Q: What does PET-OMAD-S (machine-learned potential) give for Sc3AlPb in Pm-3m?
A: The lowest optical phonon at the zone centre (negative if imaginary) is 31.14 cm⁻¹.

Task: estimate the DFT-PBEsol result for ScHgGaAl in Pmmm.
Answer: density of states within about 0.2 eV of the Fermi level 0.337 states/eV per atom, mean Fermi velocity 7.590 10⁵ m/s, shear modulus (Hill average) 50.24 GPa, Young's modulus (Hill average) 126.6 GPa, Poisson's ratio (Hill average) 0.260 and longitudinal speed of sound in a polycrystal 4.431 km/s

Task: estimate the DFT-r2SCAN result for ordered Mg0.5Cd0.5O in R3m.
Answer: mean electron effective mass 0.24 electron masses

Task: estimate the DFT-r2SCAN result for Ga3BP4 in P-4m2 (+2.25% biaxial strain parallel to (001)).
Answer: energy relative to the unstrained cell 9.915 meV/atom and mean in-plane stress, positive in tension 3.809 GPa

Q: What does DFT-HSE06 give for W3VSi2C6 in P3m1 (at a pressure of 5 GPa)?
A: The computed band gap is 0.00 eV.

Task: estimate the DFT-r2SCAN result for Sc5Co4Fe in P4/mmm.
Answer: density of states within about 0.2 eV of the Fermi level 0.529 states/eV per atom, spin polarisation near the Fermi level -9.61 % and largest spin moment on one atom 2.765 μB

Q: What does SevenNet-l3i5 (machine-learned potential) give for MgHfIrGa in F-43m?
A: The shear modulus (Hill average) is 17.89 GPa, the Young's modulus (Hill average) is 51.32 GPa, the elastic constant C11 is 138.5 GPa, the elastic constant C12 is 125.7 GPa, the elastic constant C44 is 34.50 GPa and the Poisson's ratio (Hill average) is 0.434.

Q: What does DFT-r2SCAN give for alpha-cristobalite GeO2 in P41212 (remark: without LO-TO splitting)?
A: The highest zone-center phonon frequency is 948 cm⁻¹.
Measurements on GeO2 (rutile-type, P42/mnm) find a highest zone-centre phonon of 873 cm⁻¹ (300 K, micro-Raman spectroscopy).

Task: estimate the PBEsol+DMFT result for WC-type MoP.
Answer: largest lasting moment of a d shell in the paramagnet 0.051 μB, largest instantaneous moment of a d shell 1.716 μB and mass enhancement of the quasiparticles 1.088

Q: What does SCAN give for TiRu4Al3 in P4/mmm?
A: The volume is 13.4 Å³ per atom.

Task: estimate the DFT-r2SCAN result for Nb2Si in P6_3/mmc.
Answer: volume 16.2 Å³ per atom

Task: estimate the SevenNet-0 (machine-learned potential) result for SrPbO2 in P4mm (remark: doubtful: it includes the strain energy of another functional's geometry).
Answer: energy of mixing from PbO and SrO in the P4/nmm structure 0.196 meV/atom